formula	symmetry	system	experiment	theory	remark	formation energy [eV atom⁻¹]
BiBr3	C2/m	-	BiBr3 (P21/c): formation enthalpy -271.96 kJ/mol, or -0.70467 eV/atom (298 K)	r2SCAN+D3(BJ)	doubtful: it includes the strain energy of another functional's geometry	-1.0
rhombohedral Na2TaNbO6	R3m, rhombohedral	-	-	optB86b-vdW	doubtful: it includes the strain energy of another functional's geometry	-2.7
SnSiO4	P2	-	-	r²SCAN	-	-2.2
monoclinic Mg2ZnCl6	C2/m, monoclinic	isolated sheet, 1 monolayer	-	LDA	-	-1.8
1T-titanium diselenide	-	isolated sheet, 1 monolayer	-	LDA	doubtful: it includes the strain energy of another functional's geometry	-1.1
rhombohedral Zn2AlCr3S8	R-3m, rhombohedral	-	-	r2SCAN+rVV10	doubtful: it includes the strain energy of another functional's geometry	-1.2
PdSi	P213	-	PdSi (Pnma): formation enthalpy -57.7 kJ/mol (298 K)	r²SCAN	doubtful: it includes the strain energy of another functional's geometry	-0.3
rhombohedral yttrium orthoaluminate	R-3c, rhombohedral	-	YAlO3 (perovskite, Pnma): formation enthalpy -1813.4 kJ/mol, or -3.7589 eV/atom (298 K)	GGA-PBE	-	-3.3
triclinic Li2Sb2SeS3	P1, triclinic	-	-	GGA-PBEsol	-	-0.7
TiGeSi	Fdd2	-	-	LDA	doubtful: it includes the strain energy of another functional's geometry	-0.6
cubic copper diselenide	-	-	CuSe2 (phase not stated): formation enthalpy -10.3 kcal/mol (298 K)	LDA	-	-0.1
cubic Sr2TiSnO6	Fm-3m, cubic	-	-	LDA	-	-3.1
monoclinic YSc3In2P5N	C2/m, monoclinic	-	-	MACE-MPA-0 (machine-learned potential)	-	-0.8
LaSi2NbO8	I-4m2	-	-	SevenNet-l3i5 (machine-learned potential)	-	-2.8
α-cristobalite SiO2	P41212	-	formation enthalpy -909.5 kJ/mol (α-cristobalite, 298 K)	vdW-DF-cx	doubtful: it includes the strain energy of another functional's geometry	-2.9
orthorhombic magnesium chromate	Cmcm, orthorhombic	-	MgCrO4 (phase not stated): formation enthalpy -321.1 kcal/mol (298 K)	GGA-PBEsol	-	-2.2
trigonal rubidium hexafluorostannate	P-3m1, trigonal	-	-	LDA	doubtful: it includes the strain energy of another functional's geometry	-2.9
Na3TlTe3	Pm-3m	-	-	MACE-MPA-0 (machine-learned potential)	-	-0.6
Y2OTe2	P-6m2	-	-	GGA-PBE	-	-1.9
monoclinic CdHgZn2Se4	Pm, monoclinic	-	-	revTPSS	doubtful: it includes the strain energy of another functional's geometry	-0.5
monoclinic YScTa2O8	P2, monoclinic	-	-	SevenNet-0+D3(BJ) (machine-learned potential)	-	-3.3
hexagonal TaPbSe2	P-6m2, hexagonal	-	-	SevenNet-0 (machine-learned potential)	-	-0.7
millerite (nickel(II) sulfide)	-	-	formation enthalpy -82 kJ/mol, or -0.425 eV/atom (millerite, 298.15 K)	optB86b-vdW	doubtful: it includes the strain energy of another functional's geometry	-0.5
cubic barium yttrium tantalate	Fm-3m, cubic	-	-	GGA-PBE	-	-3.2
monoclinic VMoNi4	C2/m, monoclinic	-	-	r²SCAN	doubtful: it includes the strain energy of another functional's geometry	-0.1
monoclinic MgPb7S8	P2/m, monoclinic	-	-	GGA-PBEsol	-	-0.6
tetragonal TiCu2Al	P4mm, tetragonal	-	-	GGA-PBEsol	doubtful: it includes the strain energy of another functional's geometry	-0.2
orthorhombic Y2Sc3N5	Immm, orthorhombic	-	-	LDA	-	-2.4
rhombohedral SbGaSe2Te	R3m, rhombohedral	-	-	optB88-vdW	doubtful: it includes the strain energy of another functional's geometry	-0.3
B2 TiRu	-	-	formation enthalpy -154 kJ/mol, or -0.798 eV per atom (by calorimetry)	GGA-PBEsol	doubtful: it includes the strain energy of another functional's geometry	-0.7
tetragonal In2Ga	I4/mmm, tetragonal	-	-	PET-OMAD-S (machine-learned potential)	-	0.0
orthorhombic K5Cl3Br2	Immm, orthorhombic	-	-	PET-OMat-S (machine-learned potential)	-	-2.0